Experimentally, GaAlO3 (alloy, R-3c) has a band gap of 6.45 eV (film, XPS energy-loss onset). According to HSE06@PBE, GaAlO3 (R32) (+2% biaxial strain in the (0001) plane, other dimensions held) has a computed minimum vertical band gap of 5.351 eV. At the GGA-PBE level, InAlAsP (Pmm2) shows a computed minimum vertical band gap of 1.083 eV. According to PBE0@PBE, KH2PO3S (No. 8) has a computed minimum vertical band gap of 6.833 eV. At the HSE level, HgZn3S2Se2 (P3m1) shows a computed minimum vertical band gap of 1.843 eV. Measurements on SnO2 (P42/mnm) find a band gap of 3.5 eV (n-type electrode). At the r²SCAN level, SnO2 (No. 136) (lattice parameters set to IrO2 values) shows a computed minimum vertical band gap of 3.489 eV. At the HSEsol level, WMoSe2Te2 (P3m1) shows a computed minimum vertical band gap of 1.541 eV. According to PBEsol0, Ce2HfO6 (P-3m1) has a computed minimum vertical band gap of 4.092 eV. As measured, Ca3SiO (Pnma) has a band gap of 0.87 eV (powder, diffuse reflectance). At the r²SCAN level, Ca3SiO (No. 221) shows a computed minimum vertical band gap of 0.190 eV.